Simulation summary

At the r²SCANh level, rhombohedral SbI3 [R-3] (on the r2SCAN+rVV10 structure) shows a calculated smallest direct gap of 2.72 eV. Experiment gives it a band gap of 2.2 eV.

At the DFT-PBE level, chalcopyrite MnGeP2 shows a calculated smallest direct gap of 0.60 eV.

At the HSE06+D3 level, Cs2Ag2TiS4 [P42/mcm] shows a calculated smallest direct gap of 2.88 eV.

At the r²SCAN+rVV10 level, KSb5S8 [Pc] shows a calculated smallest direct gap of 1.79 eV. In the lab, it shows an optical gap of 1.82 eV (crystalline).

According to DFT (LDA), rock-salt MgO has a calculated smallest direct gap of 5.03 eV. Measurements on MgO (Fm-3m) find a band gap of 7.7 eV (direct, optical).

At the G0W0 from r²SCAN level, CsLaP4O12 [P21] (on the r2SCAN structure) shows a calculated smallest direct gap of 9.05 eV.

According to PBE0, Rb2Zn3(SeO3)4 [P21/c] has a calculated smallest direct gap of 6.49 eV.

At the G0W0 from r²SCAN, plus r²SCAN's shift by spin-orbit coupling level, Ag5IO6 [R-3c] (on the r2SCAN structure) shows a calculated smallest direct gap of 1.14 eV. As measured, it has a band gap of 1.4 eV (optical).

At the LC-ωPBE level, CuInTe2 [I-42d] (on the r2SCAN+rVV10 structure) shows a calculated smallest direct gap of 5.23 eV. In the lab, CuInTe2 (I-42d) shows a band gap of 1.06 eV.

At the an optimally tuned hybrid with spin-orbit coupling level, zircon-type ZrSiO4 (on the r2SCAN structure) shows a calculated smallest direct gap of 7.88 eV.

According to r²SCANh, monoclinic CrS has a calculated smallest direct gap of 1.47 eV.

According to an optimally tuned hybrid with spin-orbit coupling, B2 CsAu (on the r2SCAN structure) has a calculated smallest direct gap of 1.86 eV.

At the HSE06+D3 level, sodium β-alumina (NaAl11O17) shows a calculated smallest direct gap of 6.60 eV. In the lab, NaAl11O17 (P63/mmc) shows a band gap of 6.0 eV (β-alumina).

At the RPBE level, Ba2YGaTe5 [Cmc21] shows a calculated smallest direct gap of 0.62 eV. In experiments on Ba2YGaTe5 (Cmc21), the band gap is 1.08 eV (powder, diffuse reflectance).

According to revTPSS, cubic BN has a calculated smallest direct gap of 9.22 eV. Experimentally, BN (hexagonal (layered), P63/mmc) has a smallest direct gap of 6.42 eV (film, 300 K, photocurrent excitation spectroscopy).

According to revPBE, Na2CdGe2Se6 [Cc] (remark: it relaxed far from the starting structure) has a calculated smallest direct gap of 1.60 eV.

At the DFT-HSE06 level, NaH3Se2O6 [P21/c] shows a calculated smallest direct gap of 6.11 eV. Experimentally, it has an optical gap of 4.95 eV (α, single crystal, 293 K, optical absorption edge).

According to HSE06 with spin-orbit coupling, BiO(IO3) [Pca21] (on the r2SCAN+rVV10 structure) has a calculated smallest direct gap of 3.55 eV.

At the DFT-HSE06 level, LuN [Fm-3m] (on the r2SCAN structure) shows a calculated smallest direct gap of 1.58 eV. Experiment gives LuN (Fm-3m) a smallest direct gap of 1.6 eV (optical interband edge).

At the B3LYP level, GdScS3 [Pnma] shows a calculated smallest direct gap of 3.30 eV. When it is measured, the band gap is 2.1 eV (optical band gap).

According to DFT-PBE, pseudowollastonite-type SrSiO3 has a calculated smallest direct gap of 4.70 eV.

According to CAM-B3LYP, sulvanite Cu3VS4 (on the r2SCAN structure) has a calculated smallest direct gap of 5.10 eV.

According to LC-ωPBE, half-Heusler LiCdP [F-43m] (on the r2SCAN structure) has a calculated smallest direct gap of 5.79 eV. In experiments on it, the band gap is 1.3 eV (half-Heusler).

At the r²SCAN0 level, chalcopyrite CuAlSe2 [I-42d] (on the r2SCAN structure) shows a calculated smallest direct gap of 3.26 eV. As measured, it has a band gap of 2.7 eV (chalcopyrite, direct).